DFT results

compound	symmetry	system	functional	remark	result	experiment
ReSTe	R3m, #160	+2% biaxial strain in (0001), no Poisson relaxation	r2SCAN+rVV10	-	calculated band gap 0.00 eV	-
ordered W0.5Mo0.5	Cmme, #67	under biaxial strain of +3% in the (100) plane	CHGNet 0.3.0 (machine-learned potential)	-	volume 16.4 Å³/atom	-
brucite H2MgO2	-	-	PBE+D3(BJ)	-	volume 7.9 Å³/atom	volume = 8.15 Å³/atom (diffraction)
AlBa2O6Ta	P4/mmm, #123	under biaxial strain of -2% in the (001) plane	RPBE	doubtful	hole mass (harmonic mean over directions) 1.355 m_e	-
CoBr2	P-3m1	-	rVV10	-	net magnetic moment 1.00 μB/atom	-
Co2NbPt	P4/mmm, #123	constrained to the NbCo2Ni lattice	r2SCAN+rVV10	-	net magnetic moment 0.22 μB/atom	-
SiSn	P63mc	-	DFT (r2SCAN)	-	shear modulus (Hill average) 42.45 GPa; Young's modulus (Hill average) 104.2 GPa; elastic constant C11 127.1 GPa; elastic constant C12 37.81 GPa; elastic constant C13 24.22 GPa	-
TaHf5	P-62m	on the lattice of ScHf5	DFT (r2SCAN)	-	mean distance to the nearest neighbour 3.101 Å; mean distance from the Ta site to its 12 nearest neighbours 3.145 Å	-
ZnCr2O4	Fd-3m	-	optB86b-vdW+U	not the ground state	net magnetic moment 0.86 μB/atom	-
Ba2CoMoO6	Fm-3m, #225	-	DFT-PBE	-	density 6.509 g/cm³; mean distance to the nearest neighbour 2.150 Å; lattice constant a 8.124 Å; mean distance from the Co site to its 6 nearest neighbours 2.113 Å	a = 8.086 Å
NbReS6W	-	isolated sheet	DFT-PBEsol	-	ionization energy 5.79 eV	-
hcp Ag	P63/mmc	-	PET-MAD-S 1.6 (machine-learned potential)	-	lowest optical phonon at the zone centre (negative if imaginary) 66.93 cm⁻¹	-